Calculated properties

| Formula | Symmetry | System | Method | Remark | Result | experiment |
|---|---|---|---|---|---|---|
| Ti2Ga | P6_3/mmc | - | r²SCAN | - | shear modulus μ 71 GPa; modulus of elasticity 178 GPa | - |
| La2HgO2S2 | P4_2/nmc | - | HSE | - | calculated smallest direct gap 2.65 eV; calculated Eg^SOC 2.62 eV | - |
| MgZr6Pb | P-6m2 | - | r²SCAN | with spin-orbit coupling | formation energy ΔEcp relative to the most competing phases 31 meV atom⁻¹ | - |
| Bi2Te2O5(TeO3)2 | P21/c | - | HSE | - | magnetic moment per atom 0.00 Bohr magnetons per atom | - |
| Cd2InBi5 | Cm | - | RPBE | on (11−1) | EDL capacitance calculated with the RPBE functional 17.9 μF/cm²; PZC (RPBE) -0.86 V | - |
| boric oxide-I | - | - | r²SCAN | - | average volume per atom 9.2 Å3/atom | volume 9.05 Å³/atom (diffraction) |
| 1T-hafnium disulphide | P-3m1 | - | r2SCAN+rVV10 | - | mass per unit volume 6.00 g/cc; formation energy ΔEcp relative to the most competing phases -87 meV atom⁻¹; cohesive energy (E_coh) 6.09 eV/atom | density 6.03 g/cm³ (hexagonal, theoretical density) |
| CaAg8Al7Te16 | I-4 | - | HSEsol | - | mass per unit volume 5.33 g/cc; formation energy ΔEcp relative to the most competing phases 57 meV atom⁻¹ | - |
| strontium zinc oxide | Pnma | Zn_i center | r²SCAN | - | binding energy of a single interstitial Zn atom -3.57 eV; single-Zn insertion potential -1.79 V; partial atomic volume of a single added Zn atom 23.5 Å3; change in total magnetization of the cell upon insertion of one Zn atom 0.00 Bohr magnetons | - |
| W18Se35S | P3m1 | - | r2SCAN+rVV10 | - | mass per unit volume 9.11 g/cc; formation energy ΔEcp relative to the most competing phases 0 meV atom⁻¹; cohesive energy (E_coh) 5.23 eV/atom | - |
| CuGeSiP3 | Cm | - | r²SCAN | - | ΔEf -0.20 eV/atom | - |
| tau-Ni23B6 | - | - | r²SCAN | - | ΔEf -0.17 eV/atom | - |
| Ta3In | P4/nmm | - | r2SCAN+rVV10 | - | mass per unit volume 14.34 g/cc; formation energy ΔEcp relative to the most competing phases 93 meV atom⁻¹; cohesive energy (E_coh) 6.83 eV/atom; N(EF) 0.78 per eV per atom | - |
| Y2Co2O7 | Fd-3m | - | r²SCAN | - | mass per unit volume 5.73 g/cc; formation energy ΔEcp relative to the most competing phases 21 meV atom⁻¹; cohesive energy (E_coh) 5.79 eV/atom | - |
| zinc-blende BeSe | F-43m | - | HSE | - | calculated smallest direct gap 5.44 eV; calculated Eg^SOC 3.32 eV | smallest direct gap 5.5 eV (zincblende, direct gap at zone centre), band gap 4.2 eV |
| ordered ZnSn1.875Si0.125O5 | Cm | - | r2SCANh | - | magnetic moment per atom 0.00 Bohr magnetons per atom | - |
| Hg3BeTe4 | P-43m | - | HSE06+D3 | - | average volume per atom 29.9 Å3/atom | - |
| G-phase Mg6Ni16Si7 | - | - | r2SCAN+rVV10 | - | average volume per atom 12.0 Å3/atom | - |
| Cs12Hg12GaSb11Se36 (11-2) surface | Cm | - | r²SCAN | perhaps lowered by a distortion | surface energy σ 0.18 J m⁻² | - |
| Ti6N | P-31c | - | r²SCAN | - | bulk modulus 140 GPa | - |
| ordered NiSn0.75Si0.25 (101) surface | P2_1/m | spin-paired calculation | r²SCAN | - | E_vac − EF 4.44 eV | - |
| Ca7SnN6 | Ibam | - | r²SCAN | - | bulk modulus 86 GPa | - |
| Ga35BN36 | P3m1 | - | r2SCANh | - | calculated Eg^SOC 3.18 eV; mass per unit volume 6.14 g/cc; formation energy ΔEcp relative to the most competing phases 29 meV atom⁻¹ | - |
| CsAuGeSe3 | C2/m | - | HSEsol | - | calculated smallest direct gap 1.94 eV; calculated Eg^SOC 1.89 eV; mass per unit volume 5.48 g/cc; formation energy ΔEcp relative to the most competing phases -23 meV atom⁻¹ | - |